Crystal & Space group & System & Functional & Remark & Result & measured \\
\hline
tetragonal Pb$_{3}$ZnS$_{4}$ & P4/mmm & - & DFT-HSE06 & - & elastic Debye temperature 218.8 K & - \\
monoclinic Pb$_{2}$MgSnSe$_{4}$ & P2/m & - & DFT-r2SCAN & - & lowest optical phonon at the zone centre (negative if imaginary) 32.90 cm⁻¹ & - \\
Ba2ScRuO6 & R-3m & on the lattice of Ba2LaRuO6 & vdW-DF-cx+U & doubtful: the gap is so narrow that the bands may be crossed or inverted & calculated band gap 0.02 eV & - \\
rock salt zirconium nitride & - & - & OFR2 & - & volume 11.9 Å³/atom & volume = 11.99 Å³/atom (diffraction) \\
InGeAsS & P3m1 & - & PBEsol+D3(BJ) & doubtful & mean electron mass 0.17 m_e & - \\
orthorhombic Sr$_{3}$ZnO$_{4}$ & Cmmm & - & MACE-MPA-0 (machine-learned potential) & without LO-TO splitting & top optical phonon 469 cm-1 & - \\
rhombohedral Cd$_{2}$ScBiO$_{6}$ & R3 & - & MACE-MPA-0 (machine-learned potential) & without LO-TO splitting & top optical phonon 619 cm-1 & - \\
hexagonal ScZrSnN & P-6m2 & - & DFT-PBEsol & - & lowest optical phonon at the zone centre (negative if imaginary) 65.44 cm⁻¹; resistivity from phonons at 300 K (in the basal plane) 16.80 μΩ cm; resistivity from phonons at 300 K (along c) 119.4 μΩ cm; electron-phonon coupling constant λ 0.358; electrons' mean free path at 300 K 8.156 nm & - \\
tetragonal LaAuZn$_{3}$ & I4mm & - & DFT-HSE06 & doubtful: it relaxed to a cell whose proportions differ from the given one's by over 8% & calculated band gap 0.00 eV & - \\
trigonal Ti$_{2}$NbAl$_{3}$ & P-3m1 & - & TPSS & - & density of states within about 0.2 eV of the Fermi level 0.647 states/eV per atom & - \\
Pb4SiGe3 & P3m1 & on the lattice of Sn4SiGe3 & DFT-r2SCAN & without LO-TO splitting & top optical phonon 376 cm-1 & - \\
RbTaO3 & R-3 & - & DFT (LDA) & - & volume 15.4 Å³/atom & RbTaO3 (C2/m): volume = 16.53 Å³/atom (diffraction) \\
NaBaAgSnS4 & I-4 & - & DFT-r2SCAN & - & lattice constant a 7.122 Å; lattice constant c 8.153 Å; density 4.137 g/cm³; mean distance to the nearest neighbour 2.585 Å; mean distance from S to its 3 nearest neighbours 2.576 Å & - \\
Cd3HgSb4As3P & R3m & - & DFT-PBEsol & - & energy of formation 0.11 eV/atom & - \\
orthorhombic ordered W$_{0.5}$Mo$_{0.5}$Pt & Pmmm & - & PET-OMAD-S (machine-learned potential) & without LO-TO splitting & top optical phonon 198 cm-1 & - \\
trigonal BaIrGeO$_{6}$ & P312 & - & MACE-MPA-0 (machine-learned potential) & not the ground state; without LO-TO splitting & top optical phonon 645 cm-1 & - \\